With GGA-PBEsol, we obtain for ZrNb3 (Cmmm, orthorhombic) (under biaxial strain of +2.4% in the (001) plane, other dimensions fixed) a density of states within about 0.2 eV of the Fermi level of 1.628 states/eV per atom, a mean Fermi velocity of 3.406 10⁵ m/s, an energy relative to the unstrained cell of 17.00 meV/atom and a mean in-plane stress, positive in tension of 6.581 GPa. Calculations on LiAgGeS3 (P2_1, monoclinic) (ε_biax = +1% in the (001) plane) with revPBE+D3(BJ) yield an energy relative to the unstrained cell of 0.687 meV/atom and a mean in-plane stress, positive in tension of 0.550 GPa. With SevenNet-l3i5 (machine-learned potential), we obtain for PdCoNi6 (P4/mmm, tetragonal) a volume of 11 Å³/atom. With mBJ, we obtain for Mg2SnGeO6 (R3) a hole mass (harmonic mean over directions) of 2.277 m_e. Calculations on ordered In0.5Al0.5As (Pmn2_1, orthorhombic) with r2SCAN meta-GGA yield a calculated smallest direct gap of 1.146 eV. With PET-OMat-S (machine-learned potential), we obtain for BaSO3 (P2_1/m, monoclinic) a volume of 17 Å³/atom. With DFT-LDA, we obtain for WMo3S8 (Imm2) a hole mass (harmonic mean over directions) of 0.665 m_e. With GGA-PBE, we obtain for ordered Zr0.75Ti0.25O2 (I-42m, tetragonal) (ε_biax = +2% in the (001) plane) a volume of 12 Å³/atom. With GGA-PBE, we obtain for Sc3MnBC3 (Cm, monoclinic) a mean distance from the Mn site to its 4 nearest neighbours of 2.136 Å. With GGA-PBEsol, we obtain for LaOCl (P4/nmm) a bulk modulus of 80 GPa. In experiments on W0.5Mo0.5S2 (R3m), the band gap is 2.2 eV (nanostructure, 1 layer, 295 K, scanning tunnelling spectroscopy). Calculations on ordered W0.5Mo0.5S2 (R3m, rhombohedral) (under uniaxial strain of +3% in the [1-100] direction) with GFN1-xTB (tight binding) yield a calculated band gap of 0.7 eV. Calculations on RuCoNi2 (F-43m, cubic) (cell parameters taken from MnCoNi2) with AM05 yield a density of states within about 0.2 eV of the Fermi level of 1.801 states/eV per atom, a mean Fermi velocity of 1.476 10⁵ m/s, a spin polarisation near the Fermi level of 6.71 % and a largest spin moment on one atom of 1.511 μB.